{"formula": "ordered GaTe0.5Se0.5", "case": "neutral vacancy on the Te sublattice (V_Te) in a sheet, 32-atom supercell", "xc": "HSE06", "calculated largest gap near E_F [eV]": 1.597, "calculated gap between the highest occupied and lowest unoccupied levels [eV]": 1.597}
{"formula": "chalcopyrite ZnGeAs2", "sg": "I-42d", "case": "Cl-for-As substitution (Cl_As), 1 in every 16 substituted", "xc": "HSE06", "calculated largest gap near E_F [eV]": 0.283, "calculated gap between the highest occupied and lowest unoccupied levels [eV]": 0.000, "measured": "undoped ZnGeAs2 (I-42d): band gap 1.15 eV"}
{"formula": "TiS3", "case": "neutral S-on-Ti antisite in a sheet, 32-atom cell", "xc": "HSE06", "calculated largest gap near E_F [eV]": 0.527, "calculated gap between the highest occupied and lowest unoccupied levels [eV]": 0.527}
{"formula": "chalcopyrite AgAlTe2", "case": "S-for-Te substitution (S_Te), 1 in every 16 substituted", "xc": "DD-RSH-CAM", "calculated largest gap near E_F [eV]": 2.285, "calculated gap between the highest occupied and lowest unoccupied levels [eV]": 2.285, "measured": "undoped AgAlTe2 (I-42d): band gap 2.27 eV"}
{"formula": "chalcopyrite ZnSiP2", "sg": "I-42d", "case": "Co substituting for Zn, 1 in 8", "xc": "DD-r2SCANH", "calculated largest gap near E_F [eV]": 1.495, "calculated gap between the highest occupied and lowest unoccupied levels [eV]": 1.495, "M_tot per cell [μB]": 3, "largest local spin magnetic moment μ_spin [μB]": 2.309, "measured": "undoped ZnSiP2 (chalcopyrite, I-42d): band gap 2.1 eV"}
{"formula": "As1 Ba1 Tl1", "sg": "P3m1", "case": "Zn-for-Tl substitution (Zn_Tl), 1 in every 9 substituted", "xc": "HSE06", "remark": "doubtful", "calculated largest gap near E_F [eV]": 0.348}
{"formula": "ordered InP0.25As0.75", "sg": "Pm", "xc": "HISS", "calculated largest gap near E_F [eV]": 1.001, "calculated gap between the highest occupied and lowest unoccupied levels [eV]": 1.001}
{"formula": "ordered Sn0.25Ge0.75O2", "sg": "C2/m", "case": "vanadium-for-Ge substitution (site 2 of 2), 1 in every 9 substituted", "xc": "HSE06", "calculated largest gap near E_F [eV]": 3.389, "calculated gap between the highest occupied and lowest unoccupied levels [eV]": 3.389, "M_tot per cell [μB]": 1, "largest local spin magnetic moment μ_spin [μB]": 0.866}
{"formula": "In1 Te1", "sg": "C2/m", "case": "neutral vacancy on the Te sublattice (V_Te) (site 2 of 3), 36-atom supercell", "xc": "TASK", "calculated largest gap near E_F [eV]": 0.933, "calculated gap between the highest occupied and lowest unoccupied levels [eV]": 0.933, "measured": "undoped In1 Te1 (I4/mcm): band gap 0.22 eV (polycrystal, optical absorption)"}
{"formula": "SrCa2Te3", "sg": "P-3m1", "case": "Sb substituting for Te (next to 3 Ca and 3 Sr), 1 in 12", "xc": "HSE06", "remark": "doubtful: a hybrid seldom loses a moment, so this one has probably kept a false state from its start", "calculated largest gap near E_F [eV]": 1.826, "calculated gap between the highest occupied and lowest unoccupied levels [eV]": 0.000, "M_tot per cell [μB]": 0.000, "largest local spin magnetic moment μ_spin [μB]": 0.000}
{"formula": "Ac1 Br1 F1 I1", "case": "O-for-F substitution (O_F) in a sheet, 1 in every 9 substituted", "xc": "r2SCAN+rVV10", "calculated largest gap near E_F [eV]": 4.113, "calculated gap between the highest occupied and lowest unoccupied levels [eV]": 0.000}
{"formula": "Mg1 S3 Te3 Zn5", "sg": "P3m1", "case": "neutral vacancy on the Zn sublattice (V_Zn) (site 2 of 5), 36-atom supercell", "xc": "r2SCAN", "remark": "doubtful", "calculated largest gap near E_F [eV]": 0.418}
{"formula": "Cr1 F4 Ga1", "sg": "C2/c", "xc": "PBE0-1/3", "calculated largest gap near E_F [eV]": 3.746, "calculated gap between the highest occupied and lowest unoccupied levels [eV]": 3.746, "largest local spin magnetic moment μ_spin [μB]": 2.596}
{"formula": "Ag2CuVTe4", "sg": "P-42m", "xc": "DSH", "calculated largest gap near E_F [eV]": 1.326, "calculated gap between the highest occupied and lowest unoccupied levels [eV]": 1.326}
{"formula": "Mg2 S3 Zn1", "sg": "Cc", "case": "In-for-Zn substitution (In_Zn), 1 in every 6 substituted", "xc": "HSE06", "calculated largest gap near E_F [eV]": 2.638, "calculated gap between the highest occupied and lowest unoccupied levels [eV]": 0.563, "M_tot per cell [μB]": 1, "largest local spin magnetic moment μ_spin [μB]": 0.246}
{"formula": "Sr2Cu2HfSe5", "sg": "C2/m", "case": "Co substituting for Cu, 16.7% Co", "xc": "GW (G0W0 from r2SCAN)", "calculated largest gap near E_F [eV]": 0.307, "calculated gap between the highest occupied and lowest unoccupied levels [eV]": 0.307}
{"formula": "Cd1 Mg2 Te4 Zn1", "sg": "I-42m", "case": "neutral vacancy on the Zn sublattice (V_Zn), 32-atom supercell", "xc": "HISS", "remark": "doubtful: the k-mesh, or the interpolation on it, may be too coarse", "calculated largest gap near E_F [eV]": 1.964, "M_tot per cell [μB]": 2, "largest local spin magnetic moment μ_spin [μB]": 0.318}
{"formula": "In3Al3P4Sb2", "sg": "P1", "case": "neutral P vacancy (site 3 of 4), 48-atom cell", "xc": "r2SCAN+D3(BJ)", "calculated largest gap near E_F [eV]": 0.225, "calculated gap between the highest occupied and lowest unoccupied levels [eV]": 0.000}
{"formula": "ScAlO3 perovskite", "case": "Ru-for-Al substitution (Ru_Al), 1 in every 8 substituted", "xc": "HSE06", "calculated largest gap near E_F [eV]": 2.229, "calculated gap between the highest occupied and lowest unoccupied levels [eV]": 2.229, "M_tot per cell [μB]": 1, "largest local spin magnetic moment μ_spin [μB]": 0.702}
{"formula": "Au1 I1", "sg": "Cmme", "case": "S-for-I substitution (S_I), 1 in every 16 substituted", "xc": "r2SCAN+D3(BJ)", "remark": "doubtful: the moment doesn't fit the electron count, so bands are partly filled on this k-mesh", "calculated largest gap near E_F [eV]": 1.350, "calculated gap between the highest occupied and lowest unoccupied levels [eV]": 0.000}
{"formula": "Ge2 O5 Sr1", "sg": "C2/c", "xc": "AM05", "calculated largest gap near E_F [eV]": 2.606, "calculated gap between the highest occupied and lowest unoccupied levels [eV]": 2.606}
{"formula": "Ba1 F1 Ga1 O4 Sr2", "sg": "I4/mcm", "case": "Pb-for-Ga substitution (Pb_Ga), 1 in every 4 substituted", "xc": "DD-r2SCANH", "remark": "doubtful", "calculated largest gap near E_F [eV]": 2.788}
{"formula": "Ba1 Be2 N2", "sg": "I4/mcm", "case": "neutral vacancy on the N sublattice (V_N), 30-atom supercell", "xc": "HSE06", "calculated largest gap near E_F [eV]": 1.210, "calculated gap between the highest occupied and lowest unoccupied levels [eV]": 0.000}
{"formula": "O2 Sr1", "sg": "Cmcm", "xc": "HSE06", "calculated largest gap near E_F [eV]": 4.452, "calculated gap between the highest occupied and lowest unoccupied levels [eV]": 4.452}
{"formula": "Mg5 O6 Zn1", "sg": "P4/mmm", "case": "neutral antisite Zn on the Mg sublattice (Zn_Mg) (site 1 of 3), 48-atom supercell", "xc": "MS1", "calculated largest gap near E_F [eV]": 3.100, "calculated gap between the highest occupied and lowest unoccupied levels [eV]": 3.100}
{"formula": "Cu1 La1 Sr1 Te3", "sg": "P-1", "case": "neutral antisite Cu on the La sublattice (Cu_La), 36-atom supercell", "xc": "HSE06", "remark": "doubtful: the moment doesn't fit the electron count, so bands are partly filled on this k-mesh", "calculated largest gap near E_F [eV]": 0.754, "calculated gap between the highest occupied and lowest unoccupied levels [eV]": 0.000, "M_tot per cell [μB]": 1, "largest local spin magnetic moment μ_spin [μB]": 0.207}
{"formula": "cubic perovskite RbNiF3", "case": "Fe-for-Ni substitution (Fe_Ni), 1 in every 6 substituted", "xc": "r2SCAN", "remark": "doubtful: the run may have ended in a false, metastable or unconverged electronic or spin state", "calculated largest gap near E_F [eV]": 2.908, "calculated gap between the highest occupied and lowest unoccupied levels [eV]": 0.000}
{"formula": "ordered Ga0.25Al0.75N", "sg": "P-4m2", "xc": "HSE06", "calculated largest gap near E_F [eV]": 4.480, "calculated gap between the highest occupied and lowest unoccupied levels [eV]": 4.480, "measured": "Ga0.25Al0.75N (alloy, wurtzite, P63mc): band gap 5.25 eV (film, 300 K, deep-UV photoluminescence)"}
{"formula": "tetragonal GeO2", "case": "Nb-for-Ge substitution (Nb_Ge), 1 in every 16 substituted", "xc": "HSE06", "calculated largest gap near E_F [eV]": 2.351, "calculated gap between the highest occupied and lowest unoccupied levels [eV]": 1.208, "M_tot per cell [μB]": 1, "largest local spin magnetic moment μ_spin [μB]": 0.557, "measured": "undoped GeO2 (rutile, P42/mnm): band gap 4.68 eV"}
{"formula": "Al3 Ga3 P5 Sb1", "sg": "Cm", "case": "neutral vacancy on the P sublattice (V_P) (site 2 of 5), 36-atom supercell", "xc": "r2SCAN", "calculated largest gap near E_F [eV]": 0.244, "calculated gap between the highest occupied and lowest unoccupied levels [eV]": 0.000}
{"formula": "Al2 As1 B1 P2", "sg": "P3m1", "case": "neutral vacancy on the As sublattice (V_As), 54-atom supercell", "xc": "HSE06", "remark": "doubtful", "calculated largest gap near E_F [eV]": 0.356, "calculated gap between the highest occupied and lowest unoccupied levels [eV]": 0.356}
{"formula": "rutile TiO2", "xc": "HSE06", "calculated largest gap near E_F [eV]": 3.431, "calculated gap between the highest occupied and lowest unoccupied levels [eV]": 3.431, "measured": "band gap 3.0 eV (rutile, bulk)"}